Calculated properties

CaLa2PtO6 in P2_1/c was studied in r2SCAN, where its G equals 58 GPa and its Young's modulus equals 154 GPa.

Lu2Co3Al in R-3m was studied in r2SCAN, where its crystal density equals 9.75 g/cc, its decomposition energy (negative if stable) equals 15 meV/atom, its cohesive energy equals 4.71 eV per atom and its DOS(E_F) equals 0.67 per eV per atom.

A (010)-oriented surface of Hg2CdTe2Se in Imm2 was studied in r2SCAN, where its surface energy per unit area equals 0.14 J m-2.

Within r2SCAN, PdAu3 in I4/mmm is found to have a crystal density of 17.21 g/cc, a decomposition energy (negative if stable) of -1 meV/atom, a cohesive energy of 3.68 eV per atom and a DOS(E_F) of 0.30 per eV per atom.

Within r²SCAN+rVV10, LiGe3SbTe5 in R3m is found to have a κ_L along a at room temperature (BTE, r2SCAN) of 1.26 W/(m K), a κ_L along b at room temperature (r2SCAN, phonon BTE) of 1.26 W/(m K), a κ_ph ∥ c (300 K, BTE, r2SCAN) of 0.48 W/(m K), a MFP below which phonons contribute 50% of κ_lat at room temperature (r²SCAN, BTE) of 6.8 nm, a κ_L (avg., isotopically pure, 300 K, r2SCAN-BTE) of 1.01 W/(m K) and a proportion of heat-carrying phonon scattering due to four-phonon interactions in an r2SCAN BTE calculation at room temperature of 14.6 %.

Within r2SCAN, NiFeS4 in P2_1/c (element: S) is found to have an average S 2p3/2 screening shift of 0.15 eV.

Within r²SCAN+rVV10, SbAs2S4 in P1 is found to have a crystal density of 3.76 g/cc, a decomposition energy (negative if stable) of 87 meV/atom and a cohesive energy of 3.17 eV per atom.

Within r2SCAN, Sr3BiO6 in R-3 is found to have a K_0 of 84 GPa.

Within strained cells' levels (r²SCAN, without spin-orbit coupling), ZnO in F-43m is found to have a deformation potential constant E_1 for electrons of 3.7 eV.

Li4Ti5V3O16 in P2/m was studied in r²SCAN+U, where its crystal density equals 3.81 g/cc and its decomposition energy (negative if stable) equals 3 meV/atom.

Within r2SCAN, a (10-10)-oriented surface of Hf2TaMn3 in P6_3/mmc is found to have a surface energy per unit area of 2.08 J m-2.

A (31-1)-oriented surface of TlSr2BiO6 in C2/m was studied in r2SCAN, where its surface energy per unit area equals 0.92 J m-2.

Ge2Te3 in P-31m (temperature: 300) was studied in HSE06+D3 (remark: without scattering by electrons), where its highest principal lattice thermal conductivity at room temperature from the Peierls–Boltzmann equation with the HSE06 hybrid functional equals 2.13 W/(m K), its orientation-averaged phonon thermal conductivity at room temperature excluding phonon-isotope scattering (BTE with the HSE06 hybrid functional) equals 1.96 W/(m K), its phonon thermal conductivity along a at room temperature from the BTE with HSE06 force constants equals 2.13 W/(m K), its phononic thermal conductivity κ_ph parallel to the crystallographic b axis at room temperature from the BTE at the HSE06 level equals 2.13 W/(m K) and its lattice part of the thermal conductivity parallel to c at room temperature (Boltzmann transport theory, HSE06 hybrid DFT) equals 1.55 W/(m K).

Within r2SCAN, Zr3Au2Al in Fd-3m is found to have a √⟨v_F²⟩ of 1.96 10⁵ m/s.

ScSb3Te6 in R-3m (temperature: 900, bands: hse06, doping: 19) was studied in Boltzmann transport with scattering in proportion to the density of states (r²SCAN's bands fitted to HSE06's, with spin-orbit coupling), where its n-type Seebeck coefficient S (10¹⁹ cm⁻³, 900 K, DOS-proportional scattering) equals -382 uV/K and its Seebeck coefficient at 900 K and a hole concentration of 10¹⁹ cm⁻³ (scattering rate proportional to the DOS) equals 393 uV/K.

KSbB2O6 in Cc (gap: HSE06, wavelength: 589, thickness: 500) was studied in r²SCAN with independent particles and HSE06's gap, where absorption reaches 1 per μm (remark: by direct transitions alone, 0.57 eV above the indirect gap), where its threshold energy hν for an absorption coefficient of 1 per micron equals 5.59 eV.

Within r2SCAN, MgHg2Cd2Te5 in Cm is found to have a G of 14 GPa and a Young's modulus of 37 GPa.

Within r2SCAN, the (111) surface of Ca2ZnSi3 in Fmmm is found to have a vacuum work function of 4.00 eV.

Experimentally, TlInS2 (C2/c) has a band gap of 2.2 eV (indirect). Experimentally, TlInS2 (monoclinic layered, C2/c) has a smallest direct gap of 2.28 eV (300 K, optical measurements). TlInS2-III in P63/mmc was studied in HSE06, where its calculated minimum vertical gap between the valence and conduction bands equals 2.02 eV and its calculated band-gap energy (incl. SOC) equals 0.75 eV.

Within r²SCAN+D4, Sb2Te2S in R-3m is found to have a crystal density of 5.84 g/cc and a decomposition energy (negative if stable) of 6 meV/atom.

Zr3Fe4Si4 in Immm was studied in r2SCAN, where its magnetic moment per atom equals 0.00 μB/atom.

Within r2SCAN, wurtz-kesterite Cu2ZnSiS4 is found to have an E_form of -0.68 eV per atom.

Within r2SCAN, Dy2BC in Cmcm is found to have a G of 57 GPa and a Young's modulus of 148 GPa.

CuMnInSe3 in Cm was studied in r²SCAN+rVV10, where its largest site-resolved magnetic moment equals 4.21 μB, its magnetisation μ_0M equals 0.00 T and its FM stabilisation energy against the most favourable competing order equals -43 meV per magnetic atom.

Within r2SCAN, Zr4C3O in C2/m is found to have a K_0 of 224 GPa.

Fe5Co6Ga in Immm was studied in r2SCAN, where its largest site-resolved magnetic moment equals 3.09 μB, its magnetisation μ_0M equals 2.10 T, its modulus of the electron spin polarization P(E_F) equals 56 % and its FM stabilisation energy against the most favourable competing order equals 198 meV per magnetic atom.

The (10-12) surface of BiMn2O6 in P-31m was studied in r2SCAN, where its vacuum work function equals 6.28 eV.

Ta12MoO33 in C2 was studied in HSE06, where its calculated bandgap equals 3.81 eV.

Within r2SCAN, Ca4RhAu in C2/c is found to have a crystal density of 4.50 g/cc, a decomposition energy (negative if stable) of -8 meV/atom, a cohesive energy of 3.39 eV per atom and a DOS(E_F) of 0.52 per eV per atom.

Rb2TiTeO6 in R3 was studied in PBEsol, with the gap widened to HSE06's, where its electronic dielectric constant with a scissor shift to the HSE06 band gap equals 3.2 and its static dielectric constant ε_0 with a scissor correction to the HSE06 gap equals 9.7.

Within TASK, Be2Si2As3P in C2 is found to have a calculated offset of the lowest direct gap above the band gap from the TASK meta-GGA of 0.10 eV.

Pb3TiO5 in P4/nmm was studied in r²SCAN+rVV10, where its cell volume per atom equals 16.5 Å3/atom.